First-principles data

With DFT (PBEsol), we obtain for a slab model of the (101) surface of Al4PtGe (thickness t ≈ 14 Å (ordered-cell indices)) an electron work function of 4.03 eV.
With DFT-LDA, we obtain for the Cd_Si defect (12-fold site) in C49 titanium disilicide (substitution level 1/20) a DOS within ~0.4 eV of E_F of 0.306 states/eV per atom.
Calculations on BaSr3Cu2As2O2 (Pm) with r2SCAN meta-GGA yield a transverse elastic wave velocity in the polycrystal of 2.599 km s⁻¹ and a Θ_D (elastic) of 306.2 K.
Calculations on MoNb2HfC4 (C2/m) with r2SCAN+SOC (remark: doubtful: it includes the strain energy of another functional's geometry) yield a formation energy per atom of -0.61 eV/atom.
Calculations on spinel silicon nitride with GFN1-xTB (tight binding) yield a computed widest DOS gap near the Fermi level E_F of 4.548 eV and a computed occupied-unoccupied gap of 4.548 eV. As measured, it has a band gap of 4.8 eV (c (cubic)).
With r2SCAN+rVV10, we obtain for ordered Hf0.5Ti0.5Ir2Zn (P4/mmm) (remark: doubtful: the average over energy may be far from the value at the Fermi level itself, and can even change the other way) a DOS within ~0.4 eV of E_F of 0.176 states/eV per atom.
Calculations on an atomically thin sheet of neptunium triiodide (Cmcm) (1-layer) with HSE06+D3(BJ) yield a net spin moment of 1.00 μ_B/atom.
With r2SCAN meta-GGA, we obtain for FeSeO3F (P2_1/c) (remark: not the ground state) a lattice parameter a of 5.019 angstrom, a unit-cell edge length b of 5.150 angstrom and a unit cell dimension c of 12.42 angstrom. When it is measured, a = 4.956 Å (single crystal, 293 K, single-crystal diffraction, on the paper's own axes).
Calculations on the O_i⁰ defect in AlGa5Sb6 (Pmm2) (24 atoms/cell) with r2SCAN meta-GGA yield a max. displacement of host atoms of 0.552 angstrom.
Calculations on a (110)-oriented surface of B2 PdCa (d_slab = 7.4 Å) with HSE06 hybrid DFT yield a computed E_gap of 0.00 eV.
Calculations on PdNb2S6 (C2/m) with r2SCAN+D3(BJ) yield a volume of 19.3 A^3/atom.
With PET-OMat-S (machine-learned potential), we obtain for vanadium replacing Zr (6-fold site) in WZrC2 (P3) (substitution level 1/9) a substitution energy E_sub of 0.84 eV.
Calculations on a neutral Si vacancy (4-fold site) in YAlSi2 (P-3m1) (32-atom cell, from the pure elements) with WC (remark: doubtful: it includes the strain energy of another functional's geometry) yield a formation energy E_f of 1.44 eV.
With DFT (PBEsol), we obtain for Co5Al3Ga3 (Imm2) a volume of 12.1 A^3/atom.
With r2SCAN meta-GGA, we obtain for a neutral Sc-on-W antisite in Sc4WRu5 (P4/mmm) (40-atom cell) an average outward breathing displacement of the defect's nearest neighbours of 0.046 angstrom and a max. displacement of host atoms of 0.050 angstrom.
With LDA+U, we obtain for an atomically thin sheet of CrTlO2Cl2 (Pmm2) (1-layer) a net spin moment of 0.50 μ_B/atom.
With PET-OMat-S (machine-learned potential), we obtain for the Zr_In defect (4-fold site) in ordered In1.5Al0.5Se3 (Cm) (substitution level 1/12) (remark: doubtful: it includes the strain energy of another functional's geometry) a substitution energy E_sub of -2.02 eV.
With r2SCAN meta-GGA, we obtain for the v_Cu⁰ defect in Ga2Cu2ScCa (P-3m1) (relative to the pure elements, supercell of 36 atoms) a formation energy E_f of 1.37 eV.
Calculations on In3AgRh2Y3 (P-62m) with r2SCAN+rVV10 yield a DOS within ~0.4 eV of E_F of 0.560 states/eV per atom.
Calculations on Al2AuAg (P-1) with r2SCAN meta-GGA yield a DOS within ~0.4 eV of E_F of 0.204 states/eV per atom.
Calculations on ScZr2P (Cmcm) with DFT (PBEsol) yield a Θ_D (elastic) of 364.5 K.
With MGGAC, we obtain for Mo2FeB2 (P4/mbm) a DOS within ~0.4 eV of E_F of 0.457 states/eV per atom, a spin polarisation of the electronic states near the Fermi level of 6.38 % and a largest on-site spin moment of 2.274 Bohr magnetons.
Calculations on LiLa2AgO2Se2 (P-4m2) with HSE06 hybrid DFT yield a volume of 19.5 A^3/atom.
Calculations on the Ag_Au defect in Sn4AuPd6Cu (P-3m1) (substitution level 1/4) with HSE06 hybrid DFT yield a substitution energy E_sub of -0.08 eV.
With r2SCAN+D4, we obtain for a neutral K vacancy in KCu2BiCl6 (R-3) (40-atom cell) a total spin moment per cell of 1 Bohr magnetons and a largest on-site spin moment of 0.116 Bohr magnetons.
With DFT (PBEsol), we obtain for a (11-20)-oriented surface of lutetium oxyselenide (P-3m1) (d_slab = 7.4 Å) an ionization energy of 4.48 eV.
Calculations on ordered Sn0.25Si0.25Ge0.5Se2 (C2) with r2SCAN meta-GGA yield a transverse elastic wave velocity in the polycrystal of 1.660 km s⁻¹ and a Θ_D (elastic) of 178.5 K.
With DFT (PBEsol), we obtain for a neutral Pd vacancy in PdZn3 (C2/m) (32-atom cell) a DOS within ~0.4 eV of E_F of 0.297 states/eV per atom.
Calculations on a (10-11)-oriented surface of hcp silver (P6_3/mmc) (d_slab = 8.8 Å) with BLYP (remark: doubtful: it includes the strain energy of another functional's geometry) yield an E_surf of 0.53 J m-2. Measurements on Ag (Fm-3m) find a mean surface energy of 1.14 J/m² (crystal-vapour).
Calculations on an atomically thin sheet of zinc molybdate (C2/c) (2L) with rVV10 yield an ionization energy of 7.69 eV.
Calculations on Ti4SiC2 (Cmcm) with r2SCAN meta-GGA yield a volume of 12.7 A^3/atom.
Calculations on the Rb_Ba defect in rhombohedral barium titanate (substitution level 1/9) with N12 (remark: doubtful: it includes the strain energy of another functional's geometry) yield a substitution energy E_sub of 4.82 eV.